DFT (r2SCAN) gives LiCaAlN$_2$ [P2$_1$/c] (remark: without LO-TO splitting) a maximum zone-center phonon frequency (no LO-TO splitting) of 706 cm^-1. DFT (r2SCAN) gives Ba3TiSn2O9 [P-3m1] (remark: without LO-TO splitting) a maximum zone-center phonon frequency (no LO-TO splitting) of 750 cm^-1. r2SCAN+U predicts that trirutile nickel antimonate (remark: without LO-TO splitting) has a maximum zone-center phonon frequency (no LO-TO splitting) of 797 cm^-1. DFT (r2SCAN) predicts that smithsonite (zinc carbonate) (remark: without LO-TO splitting) has a maximum zone-center phonon frequency (no LO-TO splitting) of 1417 cm^-1. When ZnCO3 (R-3c) is measured, the highest zone-centre phonon is 1408 cm⁻¹ (powder, Raman). r2SCAN+U gives Mg$_4$Mo$_2$O$_9$ [C2/c] (remark: without LO-TO splitting) a maximum zone-center phonon frequency (no LO-TO splitting) of 810 cm^-1. r2SCAN+U gives BiMnSnO$_6$ [Pc] (remark: has imaginary modes; without LO-TO splitting) a maximum zone-center phonon frequency (no LO-TO splitting) of 706 cm^-1. r2SCAN+U gives Ba$_2$FeUO$_6$ [Fm-3m] (remark: without LO-TO splitting) a maximum zone-center phonon frequency (no LO-TO splitting) of 740 cm^-1. PBEsol+U predicts that La$_7$Mo$_7$O$_{30}$ [R-3] (remark: without LO-TO splitting) has a maximum zone-center phonon frequency (no LO-TO splitting) of 858 cm^-1. DFT (r2SCAN) predicts that Rb4RuO5 [C2] (remark: has imaginary modes; without LO-TO splitting) has a maximum zone-center phonon frequency (no LO-TO splitting) of 758 cm^-1. DFT (r2SCAN) predicts that AgBiMo4O14 [I4] (remark: has imaginary modes; without LO-TO splitting) has a maximum zone-center phonon frequency (no LO-TO splitting) of 977 cm^-1. r2SCAN+rVV10 predicts that Ca$_2$LaAgTe$_4$ [P2/m] (remark: has imaginary modes; without LO-TO splitting) has a maximum zone-center phonon frequency (no LO-TO splitting) of 208 cm^-1. DFT (r2SCAN) gives Ca$_3$Cu$_2$O$_4$Cl$_2$ [I4/mmm] (remark: without LO-TO splitting) a maximum zone-center phonon frequency (no LO-TO splitting) of 615 cm^-1.